[r2SCAN] γ''-NbNi3, under uniaxial strain of -2% in the [001] direction: volume = 12.0 Å³/atom; vs measured: unstrained NbNi3 (I4/mmm): volume = 12.14 Å³/atom (diffraction)
[PBEsol] Ga5N3As2 (#160): volume = 15.4 Å³/atom
[AM05] SrTiO3 (strontium titanate) (#38) (remark: doubtful): harmonic mean of the directional hole effective masses = 1.125 mₑ
[PBEsol] MgCdZn2O4 (Pm), -1% biaxial strain in the (010) plane: longest center-to-vertex distance in the Mg coordination polyhedron = 1.990 Å, strain perpendicular to the (010) plane = 1.196 %
[PET-MAD-S 1.6 (machine-learned potential)] NbS (P63/mmc), started as wurtzite: volume = 18.7 Å³/atom; vs measured: NbS (P-6m2): volume = 15.55 Å³/atom (diffraction)
[HSE06] Mn2CuSi (#216) (remark: doubtful): magnetic moment per atom = 0.14 μB/atom
[HSE06] CaLaGaPb (#38): formation energy per atom = -0.65 eV/atom
[r²SCAN+D3(BJ)-ATM] C4H6Cl10Ge4 (#2), under uniaxial strain of +0.5% in the [010] direction: computed lowest direct bandgap = 4.443 eV
[PBEsol] Ru5CuGa4 (#123): D(E) averaged from about 0.2 eV below to about 0.2 eV above EF = 1.095 states/eV per atom
[PBEsol] Sr3MnO (#221) (remark: doubtful): spin polarisation near the Fermi level = -45.39 %
[SevenNet-l3i5 (machine-learned potential)] ScLiAlSn (Pmmm) (remark: doubtful: it relaxed to a cell whose proportions differ from the given one's by over 8%; without LO-TO splitting): maximum zone-center phonon frequency (no LO-TO splitting) = 335 1/cm
[SevenNet-0 (machine-learned potential)] Mn3AsCl2Br (Pm), -1% biaxial strain in the (010) plane: volume = 28.2 Å³/atom
[r²SCAN-L] As2S2Te (I4/mmm): formation energy per atom = 0.28 eV/atom
[HSE06] CuIn5 (#123), ε_biax = -4.5% in the (100) plane (remark: doubtful): strain energy Es = 21.04 meV atom⁻¹
[PBE0] Y2OS2 (P21/c): computed E_gap = 4.33 eV
[r2SCAN] MnCo2B4 (#71): ρ = 6.751 g cm⁻³, mean nearest-neighbour distance = 1.897 Å, lattice constant a = 2.934 Å, unit-cell parameter b = 2.954 Å, c-axis length = 12.26 Å, average nearest-neighbor distance at the 12-coordinate Mn site = 2.282 Å